r²SCAN run on MgTe (R3m) finished: density = 3.740 g/cm3, nearest-neighbor distance averaged over all atoms = 2.797 Å, unit-cell parameter a = 4.572 Å, cell parameter along the c axis = 33.54 Å, shortest interatomic distance involving Mg = 2.795 Å; vs observed: MgTe (phase not stated): density 3.86 g/cm³
HSE run on K2ZnS2 (Ibam) finished: density = 2.596 g/cm3, nearest-neighbor distance averaged over all atoms = 2.711 Å, unit-cell parameter a = 6.760 Å, lattice constant b = 12.65 Å, cell parameter along the c axis = 6.212 Å, average distance from the S site to its 2 nearest neighbors = 2.386 Å; vs observed: a = 6.739 Å (300 K, powder XRD, on the paper's own axes)